- Fe2MnNi2 (R-3m, rhombohedral): DFT-LDA (remark: doubtful) mean density of states in a window of roughly ±0.2 eV centred on EF 1.309 states/eV per atom, electron spin polarization in an energy window around EF -23.30 %, highest spin moment of any atom 1.167 μ_B
- Sn2ZrTiO4S2 (I4mm): DFT (PBE) harmonic average of the effective mass of holes over crystal directions 0.355 m_0
- Ba3ZrTi2O9 (Pmm2, orthorhombic), -0.8% uniaxial strain parallel to [010]: rigid-ion Morse (force field) (remark: doubtful) strain energy per atom 0.597 meV atom⁻¹, uniaxial stress σ (positive in tension) -1.791 GPa
- MnPdF4 (Cmmm, orthorhombic), ferromagnetic (001) planes stacked antiferromagnetically: DFT (PBEsol) magnetization M 0.00 Bohr magnetons per atom
- Mn2Ni4MgSi (R-3m, rhombohedral): SevenNet-l3i5 (machine-learned potential) (remark: without LO-TO splitting) ω_max(Γ) 296 cm^-1
- nickel arsenide (NiAs) (P63/mmc, hexagonal), from an initial WZ structure: DFT (PBE) atomic volume 17.3 Å3/atom; vs experiment: NiAs (Cmc21): volume = 14.27 Å³/atom (diffraction)
- Ta2O5 (Cm), +4.5% shear strain between [010] and [001]: HSE06@PBE computed E_gap 4.96 eV; vs experiment: unstrained Ta2O5 (phase not stated): band gap = 4.0 eV (approximate)
- silica (SiO2) (P6222, hexagonal): MACE-MPA-0 (machine-learned potential) ΔE relative to P6322 8.96 meV atom⁻¹
- rutile vanadium dioxide (P42/mnm, tetragonal), spin-paired calculation: DFT (PBE) atomic volume 9.9 Å3/atom; vs experiment: VO2 (P42/mnm): volume = 9.77 Å³/atom (diffraction)
- SrPbHfTiO6 (Pmmm, orthorhombic): DFT (PBEsol) effective mass of electrons 0.73 m_0
- TiCu (R-3m): DFT (PBEsol) ΔEf 0.11 eV atom⁻¹; vs experiment: TiCu (P4/nmm): formation enthalpy = -22.2 kJ/mol (powder, calorimetry)
- La2CuZrS6 (Fm-3m, cubic): DFT (PBEsol) ΔEf -1.35 eV atom⁻¹
- Ga2TeSe (P3m1, trigonal), (0001) plane strained biaxially by -1.6%: PET-OMat-S+D3(BJ) (machine-learned potential) atomic volume 26.5 Å3/atom
- HgZn7SeTe7 (Pm, monoclinic), +2% uniaxial strain parallel to [001]: DFT (PBE) computed lowest direct bandgap 0.336 eV
- Ru3Co (Pmm2): DFT (PBEsol) mean density of states in a window of roughly ±0.2 eV centred on EF 1.027 states/eV per atom, electron spin polarization in an energy window around EF 2.13 %, highest spin moment of any atom 0.459 μ_B
- TaWTiN3 (P-62m): r2SCAN meta-GGA (remark: doubtful: it includes the strain energy of another functional's geometry) ΔEf -1.18 eV atom⁻¹